Calculated properties

AlNiP (F-43m) by r2SCAN+rVV10 → N(E) within ~0.2 eV of E$_{F}$ 0.147 states/eV per atom, direction-averaged Drude plasma frequency 2.625 eV, ρ × λ (directional average) 37.79 10⁻¹⁶ Ω m²
t-VLaO$_{4}$ by PET-OMAD-S (machine-learned potential) (remark: without LO-TO splitting) → highest optical phonon frequency at Γ 842 1/cm [experiment: VLaO4 (P21/c): highest zone-centre phonon 882 cm⁻¹ (single crystal, polarized Raman)]